Crystal	Symmetry	System	Functional	Remark	Electron work function [eV]	measured
TiC	-	(001) film, about 13 Å thick, with Hf for the outermost Ti	r²SCAN	-	4.09	-
SrHg	No. 221	(110) facet, 11.4 Å thick film	RPBE	-	1.03	-
Pd6GeSi2	No. 189	(10-10) facet, 5.7 Å thick film	r²SCAN	-	4.73	-
D022 TiAl3	I4/mmm	(100) surface, 5.7 Å film	RPBE	-	4.28	-
Fe3Ge	Pm-3m	(111) surface, 6.3 Å film	LDA	-	4.58	-
elemental iron	No. 225	(001) facet, 3.4 Å thick film	PBEsol	-	4.84	Fe (Im-3m): work function = 4.67 eV ((001) face)
FeCo2	P-3m1	(0001) surface, 6.2 Å film	PBE	-	4.86	-
hcp Mg	P63/mmc	(0001) surface, 15.4 Å film	rSCAN	-	3.83	work function = 3.84 eV (hcp, (0001) face)
D03 triiron aluminide	-	(110) facet, 8.1 Å thick film	LDA	-	5.00	-
ZrTi2	No. 191	(10-10) facet, 4.0 Å thick film	PBE	-	3.58	-
CoNiGe2	No. 26	(010) facet, 11.7 Å thick film	PBEsol	-	4.46	-
orthorhombic cobalt ditelluride	-	(010) facet, 12.6 Å thick film	PBE	-	4.76	-
epsilon-Ti2N	P42/mnm	(001) surface, 6.0 Å film	rVV10	-	3.52	-
Au3CuSn4	C2/m	(100) surface, 5.4 Å film	PW91	-	4.12	-
Li2PtGa	No. 216	(110) facet, 4.2 Å thick film	PBEsol	-	3.51	-
FeSi-type RuSi	P213	(001) surface, 4.7 Å film	PBE	-	4.63	-
TiGeSi	No. 43	(100) facet, 6.1 Å thick film	LDA	-	4.26	-
MgCuAs	P4/nmm	(001) surface, 12.6 Å film	RPBE	doubtful	3.21	-
MnSiSb2	No. 156	(11-20) facet, 4.0 Å thick film	LDA	-	4.98	-
ZrGeTe	No. 129	(100) facet, 9.6 Å thick film	PBE	-	4.26	-
WMoC	Pna21	(010) surface, 6.1 Å film	PBE	-	4.26	-
WMnAs	No. 129	(100) facet, 9.4 Å thick film	PBE	doubtful	4.72	-
Hf4CN	Cmmm	(100) surface, 3.8 Å film	PBEsol	-	3.50	-
RhAl3	No. 221	(111) facet, 11.1 Å thick film	PBEsol	-	4.39	-
elemental lithium	-	thin film exposing the (110) face, ~7 Å thick, outermost Li replaced by Ag	PBE	-	4.04	-
TiNbRu4Al2	No. 166	(11-20) facet, 10.7 Å thick film	PBE	-	4.65	-
Mn3Zn2Al	No. 123	(110) facet, 3.9 Å thick film	PBE	-	4.26	-
CuAuSn	-	(001) film, about 13 Å thick ({001} on the underlying tetragonal axes), with Sb for the outermost Sn	r²SCAN	-	4.81	-
ordered In0.2Al0.8	No. 139	(110) facet, 4.2 Å thick film	PBE	-	4.29	-
ordered Ge0.5Si0.5C	No. 160	(11-20) facet, 4.7 Å thick film	PBE	-	4.97	-
SrGe2	P-3m1	(11-20) surface, 6.3 Å film	PBE	-	3.57	-
2H-tantalum disulphide	-	two-dimensional crystal, 3-layer stack	LDA	-	6.20	TaS2 (P63/mmc): work function = 5.6 eV